| Formula | Symmetry | System | Theory | Average volume per atom [A^3/atom] | experimental value |
|---|---|---|---|---|---|
| KPbBi | P-6m2, hexagonal | - | r²SCAN | 34.2 | - |
| strontium tetraborate | Pmn2₁, orthorhombic | - | r²SCAN+rVV10 | 8.3 | volume 8.37 Å³/atom (diffraction) |
| CaZn₂AsP | P2₁/m, monoclinic | - | r²SCAN | 19.9 | - |
| molybdenum sulfide selenide | P-3m1, trigonal | - | r²SCAN+rVV10 | 19.5 | - |
| 1T'''-molybdenum disulfide | P31m, trigonal | - | r²SCAN+D4 | 18.5 | MoS2 (R3m): volume 17.68 Å³/atom (diffraction) |
| Cs₂Sr(N₃)₄ | Cmcm, orthorhombic | - | r²SCAN | 18.2 | volume 18.13 Å³/atom (diffraction) |
| K₂GaNbS₄ | I-42m, tetragonal | - | r²SCAN+rVV10 | 25.8 | - |
| strontium metaantimonate | C2/m, monoclinic | - | HSE06 | 15.0 | SrSb2O6 (P-31m): volume 14.35 Å³/atom (294 K, diffraction) |
| RuPtP | F-43m | - | r²SCAN | 14.4 | - |
| CsInSiS₄ | P4/nbm, tetragonal | - | r²SCAN+rVV10 | 32.7 | - |
| Cs₂AgYCl₆ | Fm-3m, cubic | - | r²SCAN+rVV10 | 30.0 | - |
| RbFeH₃ | P6₃/mmc, hexagonal | - | r²SCAN | 14.4 | - |
| Li₂CaTiO₄ | I-42m, tetragonal | - | r²SCAN | 11.1 | - |
| TcRh₄ | R-3m, rhombohedral | - | r²SCAN | 13.8 | - |
| AlSnTe | R-3m, rhombohedral | - | r²SCAN+rVV10 | 32.5 | - |
| PdPtHfS6 | P3m1 | - | optB86b-vdW | 19.6 | - |
| Ru₂BeO | P3m1, trigonal | ISPIN = 1 | r²SCAN | 10.4 | - |
| Hg3Sb2O6 | P-31m | - | r²SCAN+rVV10 | 22.4 | - |
| LiRu | Pm-3m, cubic | - | r²SCAN | 12.4 | - |
| RaNi₂Ge | P6₃/mmc, hexagonal | - | r²SCAN | 21.4 | - |
| Hf₂BiH₂ | P-3m1, trigonal | - | rev-vdW-DF2 | 15.3 | - |
| NeHg₂SbF₆ | P2/m, monoclinic | - | r²SCAN+rVV10 | 18.4 | - |
| L11 PtAg | R-3m | - | r²SCAN | 16.0 | - |
| Zr₂Pd₂InSb | I-42d, tetragonal | - | vdW-DF3-opt2 | 21.3 | - |
| CaSn₂ | P-3m1, trigonal | - | r²SCAN | 30.4 | - |
| MnZn2As2 | P-3m1 | - | r²SCAN+rVV10 | 18.3 | - |
| KBa₂Nb₃O₁₀ | Cmcm, orthorhombic | - | r²SCAN | 15.2 | - |
| ScNiAl5 | P4/mmm | - | r²SCAN | 16.1 | - |
| NaRhH3 | Cmcm | - | r²SCAN | 9.2 | - |
| Rb₂LiAlH₆ | P-3m1, trigonal | - | r²SCAN+rVV10 | 14.2 | - |
| YBiO2Te | I4mm | - | r²SCAN | 19.7 | - |
| manganese(II) chloride | P4₂/mnm, tetragonal | - | r²SCAN+rVV10 | 22.0 | - |